DFT results

Crystal	Space group	Case	Theory	Remark	Result	experiment
C16H24I4CuN2	C2	-	HSE06+D3	-	largest spin moment on one atom 0.409 μB	-
monoclinic CsCrSb2S7	No. 5	parallel spin alignment	PBEsol+U	-	largest spin moment on one atom 2.878 μB	-
monoclinic LiFeBr2I2	No. 5	(001) in-plane biaxial strain of +1.5%	rSCAN	-	largest spin moment on one atom 3.717 μB	-
tetragonal EuFCl	No. 129	-	DFT (r2SCAN)	-	largest spin moment on one atom 6.598 μB	-
triclinic FeS6F2	No. 2	ferromagnetic (001) sheets with alternating magnetization	r2SCAN+rVV10	-	largest spin moment on one atom 3.623 μB; energy relative to the ferromagnetic start -0.99 meV per Fe atom	-
triclinic C7H7Cl2CuN7	No. 2	P = 1.5 GPa	HSE06+D3(BJ)	-	largest spin moment on one atom 0.689 μB	-
Rb4Ni7Sn2	R-3m	-	DFT-PBE	-	largest spin moment on one atom 0.720 μB	-
graţianite (MnBi2S4)	-	ferromagnetic (001) sheets with alternating magnetization	DFT-PBEsol	-	largest spin moment on one atom 4.096 μB; energy relative to the ferromagnetic start -13.23 meV per Mn atom	-
tetragonal UMn2Ge2	No. 139	-	PBEsol+SOC	-	largest spin moment on one atom 1.878 μB; largest orbital moment on one atom, in size 2.210 μB	-
hexagonal ScMnSnN	No. 187	-	hybrid DFT (HSE06)	-	largest spin moment on one atom 4.229 μB	-
rhombohedral Ba2LaRuO6	No. 148	ε_[1-100] = -1.6%, uniaxial	vdW-DF2	-	largest spin moment on one atom 1.907 μB	unstrained Ba2LaRuO6 (P-1): ordered moment = 1.96 μB (powder, for Ru, neutron diffraction)
rhombohedral YCuF6	No. 148	-	DD-RSH-CAM	-	largest spin moment on one atom 1.524 μB	-
monoclinic Ba3IrO6	No. 12	(010) in-plane biaxial strain of +2.4%	SCAN	-	largest spin moment on one atom 1.619 μB	-
tetragonal ZnCoS2	No. 115	same cell size and shape as ZnCoSe2	DFT (LDA)	-	largest spin moment on one atom 1.275 μB	-
tetragonal CrN	No. 139	(110) in-plane biaxial strain of -2%	hybrid DFT (HSE06)	-	largest spin moment on one atom 2.695 μB	unstrained CrN (orthorhombic antiferromagnetic, Pnma): ordered moment = 2.36 μB (for Cr, neutron diffraction)
tetragonal CsTlVF2Br4	No. 119	-	DFT (r2SCAN)	-	largest spin moment on one atom 0.981 μB	-
CrAg3Te4	P-43m	-	hybrid DFT (HSE06)	-	largest spin moment on one atom 3.098 μB	-
trigonal PbMn2F6	No. 162	FM state	optB88-vdW+U+SOC	-	largest spin moment on one atom 4.703 μB; largest orbital moment on one atom, in size 0.004 μB	-
orthorhombic SrNiF4	No. 63	same cell size and shape as SrHgF4	SOGGA	-	largest spin moment on one atom 1.729 μB	-
monoclinic MnS6F2	No. 12	FM state	hybrid DFT (HSE06)	-	largest spin moment on one atom 4.267 μB	-
cubic MnZnGa4O8	No. 216	(111) in-plane biaxial strain of -2%	hybrid DFT (HSE06)	-	largest spin moment on one atom 4.511 μB	-
Ba2SrRuO6	R-3	-	sX-LDA	-	largest spin moment on one atom 1.792 μB	-
NaLi2CrO4	I-42m	at 5 GPa	hybrid DFT (HSE06)	-	largest spin moment on one atom 0.982 μB	-
rhombohedral BaSc2FeO6	No. 148	-	DFT (r2SCAN)	-	largest spin moment on one atom 1.866 μB	-
AgFe2SbTe4	Aem2	+1.2% biaxial strain in the (001) plane	hybrid DFT (HSE06)	-	largest spin moment on one atom 3.356 μB	-
tetragonal AgMn2GaSe4	No. 121	-	mTASK	not the ground state	largest spin moment on one atom 4.596 μB	-
monoclinic CuWO3F2	No. 11	P = 4 GPa	DFT-PBEsol	-	largest spin moment on one atom 0.681 μB	-
monoclinic Na2US3	No. 12	-	PBEsol+U	-	largest spin moment on one atom 2.186 μB	-
tetragonal NiTa2O6	No. 113	-	hybrid DFT (HSE06)	-	largest spin moment on one atom 1.729 μB; median energy of the optical transitions 9.257 eV	NiTa2O6 (tri-rutile, P42/mnm): ordered moment = 1.93 μB (for Ni, 2 K, neutron powder diffraction)
LuNiSb	F-43m	on the lattice of ScNiSb	DFT (r2SCAN)	-	largest spin moment on one atom 0.000 μB	-
trigonal W2MoVTe8	No. 156	(0001) in-plane biaxial strain of -0.75%	MS0	-	largest spin moment on one atom 1.128 μB	-
orthorhombic FeWO4Cl	No. 59	↑↑↓↓ spin order	hybrid DFT (HSE06)	-	largest spin moment on one atom 4.190 μB; energy relative to the parallel start -2.689 meV per Fe atom	-